PBEsol predicts that NiCr2SnO6 (R3) (+1.5% biaxial strain in the (11-20) plane, other dimensions held) has a largest local spin magnetic moment μ_spin of 2.815 Bohr magnetons, an E_strain of 5.906 meV atom⁻¹ and an average in-plane stress (tensile positive) of 6.410 GPa.

MACE-MPA-0 (machine-learned potential) gives VRe2 (Fd-3m) a K0 of 292 GPa.

PBEsol gives Pd₃Pt₃Y₂ (Pmmm) an optical reflectivity at a wavelength of 589 nm of 53.61 %, a refractive index n (λ = 589 nm) of 5.144, an extinction coefficient at 589 nm of 2.570, a refractive index n (λ = 193 nm) of 1.284 and an extinction coefficient at 193 nm of 2.061.

LDA predicts that MgCaSr₂Cl₈ (Cmmm) (remark: doubtful: it includes the strain energy of another functional's geometry) has a ΔE vs. Immm order of -2.067 meV atom⁻¹.

PBEsol+DMFT predicts that Fe2PtCo2Ni2 (C2/m) (on the lattice of Fe2PtPd2Ni2) has a largest local d moment surviving at long times in the paramagnet of 2.635 Bohr magnetons and a max. d-shell μ_inst of 2.837 Bohr magnetons.

GAM predicts that Ta₂Mg₂O₇ (C2/m) (-1.5% uniaxial strain along [100]) has a mean atomic volume of 14 Å³/atom.

MACE-MPA-0 (machine-learned potential) predicts that Cu₂Cr (Pnma) (remark: not the ground state) has a K0 of 106 GPa.

MACE-MPA-0 (machine-learned potential) predicts that ZnCd₂Mg₂Te₅ (Cm) has a mean atomic volume of 34 Å³/atom.

HSE06+D3(BJ) predicts that C₁₂H₁₆CdN₂O₈ (C2/m) has a computed Eg^dir of 5.000 eV.

HSE06 predicts that NiCaO₃ (P6₃mc) has a ΔEf of -1.7 eV per atom.

HSE06 predicts that GaNi₂BiO₆ (R3) (-3.6% biaxial strain in the (11-20) plane, other dimensions held) has a largest local spin magnetic moment μ_spin of 1.665 Bohr magnetons, an E_strain of 34.08 meV atom⁻¹ and an average in-plane stress (tensile positive) of -15.59 GPa.

PBEsol predicts that KNaTa2O6 (Amm2) (at 2.5 GPa) has a unit-cell parameter a of 7.906 Å, a b lattice parameter of 5.592 Å, a c lattice constant of 5.592 Å, a density of 6.985 g cm⁻³, a mean nearest-neighbour distance of 2.134 Å and a minimum first-shell distance around O of 1.960 Å.

LDA gives L10 PtNi (+2.4% biaxial strain in the (100) plane) a magnetization M of 0.3 Bohr magnetons per atom. Experiment gives unstrained Ni0.5Pt0.5 (alloy, Fm-3m) a saturation moment per atom of 0.22 μB (average moment per atom).

rev-vdW-DF2 gives SnHf₂Se₄Te₂ (C2/m) (on the lattice of Hf2TiSe4Te2) a DOS near EF (about ±0.2 eV) of 0.255 states/eV per atom.

EAM (force field) gives Ti5TaCo6 (Cmmm) a K0 of 136 GPa.

HSE06 predicts that Al₃In₃As₄P₂ (Cm) (at 1 GPa) has a computed Eg^dir of 1.750 eV.